First-principles data

Crystal, Symmetry, Functional, Result, lab value
anatase (TiO2), -, r²SCAN, VRH shear modulus G 62.08 GPa; Young's modulus (Voigt–Reuss–Hill average) 168.7 GPa; E − E(C2/m) -1.60 meV per atom; ν_VRH 0.359; longitudinal sound velocity v_l (polycrystalline) 8.529 km/s, "TiO2 (P42/mnm): shear modulus = 111.6 GPa (Hill average of measured elastic constants); TiO2 (phase not stated): longitudinal speed of sound = 9.15 km/s (298 K); TiO2 (rutile, P42/mnm): Poisson's ratio = 0.278; TiO2 (tetragonal): Young's modulus = 287 GPa (polycrystal, 293 K)"
SnGeSeTe, Pmm2, PBEsol, VRH shear modulus G 23.15 GPa; Young's modulus (Voigt–Reuss–Hill average) 58.89 GPa; ν_VRH 0.272; longitudinal sound velocity v_l (polycrystalline) 3.497 km/s; aggregate shear-wave velocity V_S 1.957 km/s; Debye temperature from elastic constants 215.3 K, -
2H-Si0.5Ge0.5, -, LDA, VRH shear modulus G 61.76 GPa; Young's modulus (Voigt–Reuss–Hill average) 149.5 GPa; E − E(P-6m2) 5.00 meV per atom; ν_VRH 0.210; Vickers hardness (empirical model) 9.325 GPa, -
SnGe3Se2Te2, C2/m, MACE-MPA-0 (machine-learned potential), VRH shear modulus G 26.26 GPa; Young's modulus (Voigt–Reuss–Hill average) 67.12 GPa; ν_VRH 0.278; longitudinal sound velocity v_l (polycrystalline) 3.779 km/s; aggregate shear-wave velocity V_S 2.095 km/s; Debye temperature from elastic constants 234.5 K, -